Calculated properties

crystal; space group; system; functional; remark; result; experiment
WNb2Ta3C6; P-62m, #189; -; LDA (VWN); doubtful: it includes the strain energy of another functional's geometry; formation energy referenced to the P-6m2 phases of TaNbC2 and TaWC2 13.38 meV/atom; -
hexagonal-diamond Ge(11-20); P63/mmc, #194; 4.0 Å film, hydrogen-capped; rSCAN; -; VBM depth below vacuum 5.65 eV; -
HfN; P63mc; (11-20) surface, 3.5 Å film; PBEsol; -; surface energy per unit area 1.07 J/m^2; -
ordered CdSe0.8Te0.2; I-4m2, #119; -; PET-OMAD-S+D3(BJ) (machine-learned potential); -; bulk elastic modulus 53 GPa; -
PbZrHfSiO8; I-4m2, #119; -; PBEsol; doubtful; reciprocal of the direction-averaged inverse hole effective mass 1.484 m0; -
ordered Hf0.25Zr0.75O2; P-4m2, #115; neutral missing oxygen atom (V_O) (site 3 of 4), 48-atom cell; PBE; -; largest host-atom relaxation distance 0.094 Å; -
ordered Sc0.625Al0.375N; Cmm2, #35; -; B3LYP; -; calculated band-gap energy 2.21 eV; -
In2SrSbP(11-20); P63mc, #186; 4.4 Å film; PBEsol; -; electron affinity 3.26 eV; -
GaAl3Be2O8; Pm, #6; cadmium replacing aluminum (Cd_Al) (site 2 of 3), 1 in 9; optB88-vdW; doubtful: a missing or small moment may come from starting with too little spin, or none; "total magnetic moment per cell 0.000 μ_B; maximum local spin moment 0.000 μ_B"; -
InGaAl2P4; R3m; (11-20) surface, 7.9 Å film; r²SCAN; -; VBM depth below vacuum 5.81 eV; -
Mo2Nb2Ta2C3(001); C2/m, #12; 7.0 Å film; PBEsol; -; E_vac − E_F 4.65 eV; -
YNbO4; P2/c; (001) surface, 7.9 Å film; PBE0@PBE; -; calculated band-gap energy 6.33 eV; bulk YNbO4 (C2/c): band gap = 4.4 eV (transmittance)
ZrTiSi4; F222; -; PET-OMAD-S (machine-learned potential); -; cell volume per atom 15.1 Å³/atom; -
ZnMg2(001); C2/c, #15; 10.0 Å film; LDA; doubtful: it includes the strain energy of another functional's geometry; surface energy per unit area 0.65 J/m^2; -
PtKCsCl3Br3(11-20); R3m, #160; 15.0 Å film; HSEsol; -; VBM depth below vacuum 7.53 eV; -
Pt3Se4Te2; P3m1, #156; 2D sheet, 2 layers; PBE+rVV10L; doubtful; N(E) within ~0.2 eV of E_F 0.280 states/eV per atom; -
ordered Mg0.5Zn0.5O(11-20); P3m1, #156; 6.5 Å film; PBEsol; -; surface energy per unit area 1.24 J/m^2; -
Cu2WP2Cl2; -; neutral Cl vacancy in a sheet, 28-atom cell; PBE; doubtful; VBM depth below vacuum 4.74 eV; -
rock-salt ScN; Fm-3m; (110) surface, 7.9 Å film; RPBE; -; E_vac − E_F 2.54 eV; -
NaSb(001); P21/c, #14; 5.5 Å film; LDA; -; electron affinity 2.72 eV; -
ScBi2SbSe2Te4; -; neutral missing tellurium atom (V_Te) (next to 1 Sb and 2 Sc) in a sheet, 20-atom cell; HSE06; -; "calculated largest spacing between adjacent energy levels near the Fermi level 0.800 eV; calculated E_LUMO − E_HOMO 0.800 eV"; -
ordered Sn0.5Si0.5O2; Cmmm, #65; chlorine replacing oxygen (Cl_O) (4-fold site), 1 in 16; SevenNet-l3i5+D3(BJ) (machine-learned potential); -; energy of substitution 2.94 eV; -
Cu3Ti-type SnCu3(100); -; 8.5 Å film; r2SCAN+rVV10; -; E_vac − E_F 4.73 eV; -
chalcopyrite CdGeAs2; I-42d; (110) surface, 6.4 Å film; PW91; doubtful: it includes the strain energy of another functional's geometry; surface energy per unit area 0.54 J/m^2; -
rock-salt ZnO; Fm-3m, #225; -; PBEsol; -; cell volume per atom 9.7 Å³/atom; ZnO (P63mc): volume = 11.90 Å³/atom (293 K, diffraction)
GaAlIn2O6; Pm; -; PBE; doubtful: it includes the strain energy of another functional's geometry; formation energy referenced to the Pm phases of GaAl3O6 and GaIn3O6 93.43 meV/atom; -
SnMg2SiN4(100); I-4, #82; 9.4 Å film; PBEsol; doubtful: the gap is so narrow that the bands may be crossed or inverted; calculated band-gap energy 0.14 eV; -
FeTi(110); Pm-3m, #221; 4.1 Å film; r²SCAN; -; "average nearest-neighbor distance ⟨d_NN⟩ 2.384 Å; film thickness measured between the outermost atomic centers 2.090 Å; shortest nearest-neighbor distance 2.384 Å"; -
ordered Si0.5Sn0.5; R3m, #160; arsenic replacing tin (As_Sn) (next to 4 Sn), 1 in 16; r²SCAN; doubtful: it includes the strain energy of another functional's geometry; energy of substitution -0.19 eV; -
Zr3W2Si3; P63/mcm; neutral Zr-on-W antisite, 32-atom cell; PBEsol; -; N(E) within ~0.4 eV of E_F 0.546 states/eV per atom; -
ordered Hf0.5Ti0.5Si; P21/m, #11; -; PW91; doubtful: it includes the strain energy of another functional's geometry; E_f -0.76 eV atom⁻¹; -
Ag3Ni2; -; (100) surface slab, about 8 Å thick, with Cu for the outermost Ag; PBE; doubtful; "N(E) within ~0.2 eV of E_F 0.904 states/eV per atom; spin polarization ratio near the Fermi energy -40.47 %"; -